DFT results

crystal & symmetry & case & functional & result & experimental value \\
\hline
CuAu-ordered Ga₀.₅Al₀.₅N & P4̄m2 & - & PBE+D3(BJ) & me* 0.25 m_e & - \\
rock-salt titanium carbide & Fm3̄m & -1.6% isotropic strain within the (001) plane & r2SCAN meta-GGA & volume per atom 9.9 A^3/atom & unstrained TiC (Fm-3m): volume 10.13 Å³/atom (diffraction) \\
tetragonal La1 Pb2 Sn1 & P4/mmm & - & DFT (PBE) & average DOS within approximately ±0.4 eV of the Fermi level 0.619 states/eV per atom; modulus of rigidity (Hill average) 21.77 GPa; E_Hill 57.00 GPa; ω_max(Γ) of the simulation cell 119.7 1/cm; mixing energy relative to LaPb₃ and LaSn₃ in the Pm3̄m structure 6.645 meV per atom; polycrystalline Poisson's ratio ν (Hill average) 0.309 & - \\
cubic antiperovskite MgCNi₃ & - & -3% isotropic strain within the (001) plane & DFT (PBEsol) & ρλ along the c-axis 10.40 10⁻¹⁶ Ω m²; ΔE vs. the undeformed cell 25.61 meV per atom; avg. in-plane stress (+ = tension) -13.70 GPa & - \\